Simulation summary

1. Pd3P2S8 (P-3m1): DFT (r2SCAN) mean electron effective mass 1.12 electron masses
2. Pb2Pt2S3Se5, 2D form: HSE03 calculated band gap 0.92 eV
3. intermetallic WMo2 (Fmmm), (010)-oriented surface, 11.1 Å thin film: DFT (LDA) work function 4.88 eV
4. bismuth scandium aluminum oxide Bi2ScAlO6 (R3): DFT (LDA) formation energy -2.63 eV per atom
5. Co3Si (P63/mmc), (0001) surface, 7.8 Å film: optB88-vdW work function 5.14 eV
6. strontium hafnium phosphide SrHfP2 (R-3m), yttrium-for-strontium substitution, substitution level 1/7: DFT (PBEsol) density of states within about 0.4 eV of the Fermi level 0.173 states/eV per atom
7. Cd2MgHgS2Te2 (Cm): PBEsol+D3(BJ) (remark: doubtful: it includes the strain energy of another functional's geometry) energy of mixing from CdHgSTe and CdMgSTe in the P3m1 structure -7.502 meV/atom
8. Fe2SSe (P21/m): r²SCAN+rVV10 (remark: doubtful: it includes the strain energy of another functional's geometry) formation energy -0.18 eV per atom
9. Li4H8O4IBr2Cl (Pm): DFT (PBEsol) hole mass (harmonic mean over directions) 1.100 m_e, energy of mixing from Li4H8O4Br3Cl and Li4H8O4I3Cl in the Pm structure 4.148 meV/atom
10. Ge4SSe3 (Pm), aluminum-for-germanium substitution (site 4 of 4), Al doping level: 6.25%: r²SCAN+rVV10 calculated widest gap near the Fermi level 0.456 eV, calculated gap between filled and empty levels 0.456 eV [measured: GeS0.25Se0.75 (alloy, Pnma): band gap = 1.27 eV (nanostructure, diffuse reflectance)]
11. cobalt nickel silicide CoNiSi2 (P21), (100)-oriented surface, 8.9 Å thin film: DFT (PBE) density of states within about 0.2 eV of the Fermi level 0.602 states/eV per atom
12. NiCu6, (001) film, about 8 Å thick ({311} on the underlying cubic axes), with Au for the outermost Cu: DFT (PBEsol) density of states within about 0.2 eV of the Fermi level 0.404 states/eV per atom
13. YSi2TaO8 (I-4m2), neutral oxygen vacancy defect (site 1 of 2), supercell size: 36 atoms, reference: pure elements: MACE-MPA-0 (machine-learned potential) formation energy 5.69 eV
14. delta′-NbN (P63/mmc), neutral native nitrogen interstitial, supercell of 36 atoms, under niobium-rich conditions: PET-MAD-S 1.6 (machine-learned potential) formation energy 7.08 eV
15. Fe2Co6PdPtNi6 (I-42m): DFT (PBEsol) density of states within about 0.4 eV of the Fermi level 1.094 states/eV per atom, spin polarisation near the Fermi level -57.04 %, largest spin moment on one atom 2.630 μB, energy of mixing from FeCo3PtNi3 and FeCo3PdNi3 in the P-4m2 structure -2.113 meV/atom
16. gold sulfide Au2S (Pn-3m), lead-for-gold substitution, substitution level 1/16: PBE+D3 (remark: doubtful: it includes the strain energy of another functional's geometry) substitution energy 0.89 eV